First-principles data

monoclinic Pd4Y3LaO10 in Pm, #6, biaxial ε∥ = -1.2%, (001) plane
functional: DFT-HSE06
calculated VBM–CBM gap: 3.03 eV

tetragonal Au4AgSr2Sb3 in P-4m2, #115
functional: DFT-r2SCAN
wavenumber of the lowest-lying optical phonon at the Brillouin zone centre (negative if imaginary): -38.51 cm-1

hexagonal CuPdBa2Sb2 in P-6m2, #187
functional: DFT-PBEsol
K0: 54 GPa

trigonal Zn8SeTe7 in P3m1, #156
functional: DFT-PBEsol
calculated VBM–CBM gap: 0.72 eV

rhombohedral Pb2CGe in R3m, #160
functional: DFT-HSE06
formation energy: 1.07 eV per atom

Nb3W3Mo3MnFe2 in Imm2
functional: DFT-PBEsol
magnetization M: 0.16 μB/atom

rhombohedral Ag2ScNaCl6 in R3, #146, biaxial ε∥ = +1.5%, (0001) plane
functional: HSE06+BSE
lowest direct exciton binding energy: 1.173 eV
lowest bright exciton energy: 3.309 eV
RI at 589 nm (incl. excitons): 1.935

rhombohedral Sn2Ge3SeTe4 in R3m, #160, biaxial ε∥ = -1.6%, (11-20) plane
functional: DFT-HSE06
calculated lowest direct band-gap energy E_dir: 0.628 eV

orthorhombic GaNb in Cmcm, #63, biaxial ε∥ = -0.5%, (010) plane
functional: SevenNet-0 (machine-learned potential)
remark: without LO-TO splitting
highest Γ-point phonon frequency: 274 cm-1

triclinic BiLi2RbBr3Cl3 in P1, #1, +1% biaxial strain parallel to (100), zero out-of-plane strain
functional: DFT-PBEsol
wavenumber of the lowest-lying optical phonon at the Brillouin zone centre (negative if imaginary): 36.86 cm-1
mean electronic dielectric constant ε∞: 3.125
polarization-averaged long-wavelength refractive index: 1.768

rhombohedral Mo3CrTi2 in R-3m, #166
functional: DFT-HSE06
atomic volume: 15.6 Å³/atom

CdHgZn2Te2Se2 in P2
functional: DFT-PBEsol
transverse sound velocity vt of the polycrystalline aggregate: 1.722 km s⁻¹
ΘD (elastic): 189.3 K

thortveitite-type In2Si2O7, uniaxial [001] strain of +2%
functional: r²SCAN+D3(BJ)
atomic volume: 12.0 Å³/atom
measured: unstrained In2Si2O7 (C2/m): volume 11.89 Å³/atom (300 K, diffraction)

rhombohedral Br in R-3m, #166
functional: DFT (LDA)
wavenumber of the lowest-lying optical phonon at the Brillouin zone centre (negative if imaginary): -64.53 cm-1

trigonal WNb2ZrS8 in P3m1, #156
functional: r²SCAN+D3(BJ)
remark: without LO-TO splitting
highest Γ-point phonon frequency: 417 cm-1

Cs2K2Mg4SbAs3 in I4mm
functional: optB88-vdW
calculated lowest direct band-gap energy E_dir: 1.038 eV

orthorhombic NbW4C5 in Amm2, #38
functional: HSEsol
density of states within about 0.2 eV of the Fermi energy: 0.267 states/eV per atom

hexagonal Zn3Ag2Sc3 in P-62m, #189
functional: r²SCAN+SOC
formation energy: -0.23 eV per atom

InAlBP3 in Cm, on the lattice of InAlBAs3
functional: DFT-r2SCAN
average nearest-neighbor distance: 2.233 Å

rhombohedral Zn2CuBa in R-3m, #166
functional: DFT-PBEsol
C13: 19.62 GPa
C33: 75.39 GPa
C44: 5.81 GPa
ħω_p (directional average): 5.172 eV
basal-plane Drude plasma energy ħω_p: 5.803 eV
Drude ħω_p (c-axis component): 3.589 eV

hexagonal CoRu2 in P63/mmc, #194
functional: DFT-r2SCAN
remark: doubtful
formation energy: 0.27 eV per atom

monoclinic Y6C3Se2S in C2/m, #12, external pressure of 1.5 GPa
functional: DFT-r2SCAN
remark: without LO-TO splitting
highest Γ-point phonon frequency: 468 cm-1

ZnZr3Ti2 in P4/mmm
functional: PET-OMat-S (machine-learned potential)
remark: without LO-TO splitting
highest Γ-point phonon frequency: 207 cm-1

cubic InTi3 in Pm-3m, #221
functional: PBEsol+DMFT
largest local d moment surviving at long times in the paramagnet: 0.291 μ_B
instantaneous d-shell moment (maximum over sites): 1.698 μ_B
m*/m_band: 1.322